{"compound": "Zr3C2", "space_group": "P-3m1", "system": "biaxial ε∥ = +1.5%, (11-20) plane", "method": "HSE06", "volume [Å³/atom]": 15.9}
{"compound": "Sr2CrNbO6", "space_group": "C2/m", "system": "uniaxial strain ε = +1% along [010]", "method": "r2SCAN", "remark": "not the ground state; without LO-TO splitting", "highest zone-center phonon frequency [cm-1]": 824}
{"compound": "AuIrS2", "space_group": "R-3m", "method": "HSE06", "volume [Å³/atom]": 19.2}
{"compound": "AlB2", "space_group": "P6/mmm", "method": "PET-OMAD-S (machine-learned potential)", "bulk modulus [GPa]": 185, "experimental value": "bulk modulus = 170 GPa"}
{"compound": "GaAlB2N4", "space_group": "R3m", "method": "PBEsol", "elastic constant C13 [GPa]": 107.3, "elastic constant C33 [GPa]": 677.8, "elastic constant C44 [GPa]": 115.7, "Poisson's ratio (Hill average)": 0.270, "Vickers hardness (empirical estimate) [GPa]": 20.60, "longitudinal speed of sound in a polycrystal [km/s]": 10.01}
{"compound": "HfTaN2", "space_group": "I41/amd", "method": "r²SCAN+rVV10", "volume [Å³/atom]": 11.0}
{"compound": "HgSbS3", "space_group": "Cmc21", "method": "HSE06+D3(BJ)", "density of states within about 0.2 eV of the Fermi level [states/eV per atom]": 0.217}
{"compound": "GaAl3As2Sb2", "space_group": "P-4m2", "method": "PET-MAD-S 1.6 (machine-learned potential)", "volume [Å³/atom]": 25.9}
{"compound": "C40 VSi2", "space_group": "P6222", "system": "+2% biaxial strain in the (11-20) plane", "method": "PBEsol", "lowest optical phonon at the zone centre (negative if imaginary) [cm⁻¹]": 156.0}
{"compound": "Mg2Zn2SnWO8", "space_group": "C2/m", "method": "r²SCAN+rVV10", "computed band gap [eV]": 0.00}
{"compound": "Ga2AlP2Sb", "space_group": "I-4m2", "system": "at 1.5 GPa", "method": "PBEsol", "remark": "without LO-TO splitting", "highest zone-center phonon frequency [cm-1]": 422}
{"compound": "SrCuTeF", "space_group": "P4/nmm", "system": "uniaxial strain ε = +1.2% along [100]", "method": "PBEsol", "energy relative to the unstrained cell [meV/atom]": 0.759, "uniaxial stress, positive in tension [GPa]": 1.014}
{"compound": "AgAuN4Te2", "space_group": "P-1", "system": "uniaxial strain ε = -0.75% along [010]", "method": "r²SCAN+D3(BJ)", "lowest optical phonon at the zone centre (negative if imaginary) [cm⁻¹]": 37.04}
{"compound": "PbSi3CGe3", "space_group": "Pmm2", "method": "GFN1-xTB (tight binding)", "volume [Å³/atom]": 21.4}
{"compound": "GaB2P2Sb", "space_group": "P3m1", "system": "P = 10 GPa", "method": "r2SCAN", "computed smallest direct gap [eV]": 0.817}
{"compound": "KRb3Pt2H4", "space_group": "P-4m2", "system": "-2.4% uniaxial strain along [100]", "method": "AM05", "energy relative to the unstrained cell [meV/atom]": 1.325, "uniaxial stress, positive in tension [GPa]": -0.630}
{"compound": "Au2CaSnSe2Te2", "space_group": "C2", "method": "SCAN", "remark": "doubtful: the cells may differ in a second way, such as a distortion that only some of them made, so their differences needn't come from the stated change", "computed band gap [eV]": 1.46}
{"compound": "Sc3N2", "space_group": "P-3m1", "system": "biaxial ε∥ = +0.5%, (0001) plane", "method": "PBEsol", "density of states within about 0.2 eV of the Fermi level [states/eV per atom]": 0.307, "energy relative to the unstrained cell [meV/atom]": 0.780, "mean in-plane stress, positive in tension [GPa]": 1.778}
{"compound": "TaVAu10", "space_group": "Imm2", "method": "HSE06", "remark": "not the ground state", "computed band gap [eV]": 0.00}
{"compound": "InTiF5", "space_group": "Imm2", "method": "HSE06", "computed band gap [eV]": 2.37}
{"compound": "Y3ScS4", "space_group": "Pm-3m", "method": "HSE06", "density of states within about 0.4 eV of the Fermi level [states/eV per atom]": 0.381}
{"compound": "YLu3Zr2P6", "space_group": "Amm2", "system": "biaxial ε∥ = +1.5%, (010) plane", "method": "r2SCAN", "density of states within about 0.4 eV of the Fermi level [states/eV per atom]": 0.261, "energy relative to the unstrained cell [meV/atom]": 7.810, "mean in-plane stress, positive in tension [GPa]": 3.945}
{"compound": "Ba2CaCdC4O12", "space_group": "Pm", "method": "PBEsol", "computed band gap [eV]": 3.46}
{"compound": "Mg2PN3", "space_group": "Cmc21", "method": "r²SCANh", "computed band gap [eV]": 5.10, "experimental value": "band gap = 5.3 eV (powder, N K-edge X-ray emission and absorption spectroscopy)"}
{"compound": "Sc2InN3", "space_group": "C2/m", "method": "GW (G0W0@PBE)", "computed band gap [eV]": 1.80}
{"compound": "Be8SeO7", "space_group": "P3m1", "method": "LDA", "mean electron effective mass [m_e]": 0.55}
{"compound": "cubic CeO2", "system": "biaxial ε∥ = -3%, (110) plane", "method": "LDA", "computed smallest direct gap [eV]": 2.046, "experimental value": "unstrained CeO2 (fluorite, Fm-3m): smallest direct gap = 3.37 eV (powder, diffuse reflectance)"}
{"compound": "GaAl4Sb5", "space_group": "I-4", "method": "PBEsol", "elastic constant C13 [GPa]": 39.79, "elastic constant C33 [GPa]": 80.79, "elastic constant C44 [GPa]": 37.46, "Poisson's ratio (Hill average)": 0.268, "Vickers hardness (empirical estimate) [GPa]": 4.440, "longitudinal speed of sound in a polycrystal [km/s]": 4.540}
{"compound": "Cs4KH5", "space_group": "R-3m", "method": "PET-OMAD-S (machine-learned potential)", "formation energy [eV/atom]": -0.20}
{"compound": "TiPtSi", "space_group": "Pnma", "method": "PET-OMAD-S (machine-learned potential)", "formation energy [eV/atom]": -1.07}
{"compound": "ZrNiSi", "space_group": "Imma", "method": "HSE06", "computed band gap [eV]": 0.00}
{"compound": "AgNCO", "space_group": "P21/m", "system": "ε_biax = +2% in the (001) plane, all other strains zero", "method": "rVV10", "remark": "without LO-TO splitting", "highest zone-center phonon frequency [cm-1]": 2148, "experimental value": "unstrained AgNCO (P21/m): highest zone-centre phonon = 2152 cm⁻¹ (powder, FT-IR absorption)"}